First-principles data

When tetragonal Sc2Y4ZnMgN2 (I4/mmm) is calculated with r2SCAN, the density of states within about 0.4 eV of the Fermi energy is 0.586 states/eV per atom and the largest normal-mode wavenumber at the simulation cell's Brillouin-zone center is 496.0 1/cm. We ran PBEsol on NbCu2 (Immm) and found that its formation energy is 0.1 eV per atom. When orthorhombic Zr2Mg2SrO7 (Imm2) is calculated with r2SCAN+D3(BJ), the m_e* is 0.56 m_e. We ran r2SCAN on orthorhombic aluminium oxide (Pnnm) and found that its mean atomic volume is 13 Å^3/atom. In experiments on Al2O3 (R-3c), the volume is 8.50 Å³/atom (diffraction).